Computed values

At the LDA+SOC level, orthorhombic SO$_2$ in Aea2 shows a calculated bandgap of 2.48 eV.
According to r²SCAN, orthorhombic Hf$_2$Zr$_2$Pt$_3$Au in Fmm2 has a calculated bandgap of 0.00 eV.
According to HSE06, cubic TaPd$_7$ in Fm-3m has a calculated bandgap of 0.00 eV.
At the r2SCAN+D3(BJ) level, C6H6Br2N2O in P-1 shows a calculated bandgap of 2.90 eV.
According to r²SCAN, tetragonal GdCu$_2$P$_2$ in I4/mmm has a calculated bandgap of 0.00 eV.
According to r²SCAN, cubic Cu$_6$ZnO$_8$ in Fm-3m (uniaxial strain ε = -1.5% along [111]) has a calculated bandgap of 0.00 eV.
At the LDA level, rhombohedral Pb$_4$ZnSe$_3$Te$_2$ in R-3m (remark: doubtful: the gap is so narrow that the bands may be crossed or inverted) shows a calculated bandgap of 0.08 eV.
At the HSE06 level, tetragonal FePdAs in P4/nmm shows a calculated bandgap of 0.00 eV.
According to PBEsol, monoclinic PbGe$_3$Si$_{14}$C$_2$ in Pm has a calculated bandgap of 0.00 eV.
At the evGW@r2SCAN level, monoclinic Ca$_3$V$_2$O$_8$ in C2/m (uniaxial strain ε = -1.5% along [010]) shows a calculated bandgap of 6.97 eV. Experiment gives unstrained Ca3V2O8 (R3c) an optical gap of 3.55 eV (powder, UV-vis diffuse reflectance onset).
According to HSE12s, SrMgAg2In2 in P-3m1 has a calculated bandgap of 0.00 eV.
According to LDA, tetragonal V$_3$Ir$_2$ in P4/mmm has a calculated bandgap of 0.00 eV.
At the DD-r2SCANH level, Cd4MgBeSe4Te2 in Pmm2 (at 3 GPa) shows a calculated bandgap of 2.24 eV.
According to r2SCAN+rVV10, trigonal K$_2$TiN$_2$ in P-3m1 ((0001)-plane biaxial strain: +2.4%) has a calculated bandgap of 0.00 eV.
According to HSE06, cubic MgIrNiGa in F-43m has a calculated bandgap of 0.00 eV.
According to PBEsol, tetragonal Sc$_6$AlN$_7$ in I4/mmm (P = 6 GPa) has a calculated bandgap of 0.00 eV.
According to PBEsol0, tetragonal InAlSe$_2$ in I-42d has a calculated bandgap of 2.56 eV.
According to HSE06, PbSn2Mg2Te5 in I4mm (+1% uniaxial strain along [110]) has a calculated bandgap of 0.68 eV.
At the DD-RSH-CAM level, orthorhombic Na$_2$PdS$_2$ in Cmc2$_1$ shows a calculated bandgap of 2.56 eV.
At the HISS+SOC level, trigonal Ta$_4$Nb$_2$C$_3$ in P3m1 shows a calculated bandgap of 0.00 eV.
At the r²SCAN level, monoclinic CuNi$_3$Sn$_3$ in Cm shows a calculated bandgap of 0.00 eV.
At the PBEsol level, rhombohedral PbS in R3m shows a calculated bandgap of 1.33 eV. In experiments on PbS (Fm-3m), the band gap is 0.41 eV (direct).
At the LDA level, monoclinic Ru$_2$Nb$_2$C$_3$ in C2/m ((010)-plane biaxial strain: -1%) shows a calculated bandgap of 0.00 eV.
According to HSE06, tetragonal Sr$_4$Hf$_3$RuO$_{12}$ in P4/mmm (at the lattice parameters of Ba$_4$Hf$_3$RuO$_{12}$) has a calculated bandgap of 0.00 eV.
According to TPSSh, tetragonal Nb$_2$Rh$_2$InSb in I-42d has a calculated bandgap of 0.80 eV.
At the HISS+SOC level, tetragonal Pb$_3$Cd$_2$S$_5$ in I4/mmm ((100)-plane biaxial strain: -0.75%) shows a calculated bandgap of 0.77 eV.
According to revTPSS, orthorhombic MoPt in Pmma (+1% [100] uniaxial strain, lateral dimensions fixed) has a calculated bandgap of 0.00 eV.
According to HSE06+D3, trigonal Ga$_6$Al$_2$Se$_5$S$_3$ in P3m1 has a calculated bandgap of 1.88 eV.
According to PBE0, triclinic CsSe$_3$ in P-1 (+2.4% [001] uniaxial strain, lateral dimensions fixed) has a calculated bandgap of 2.51 eV.
According to HSE06, monoclinic La$_4$Pt$_2$Pd$_2$As$_3$P in Cm (Cm ordering) has a calculated bandgap of 0.00 eV.
According to BEEF-vdW, tetragonal Sc$_4$FePd in P4/mmm has a calculated bandgap of 0.00 eV.
At the HSE06 level, tetragonal VNb$_7$ in P4/mmm shows a calculated bandgap of 0.00 eV.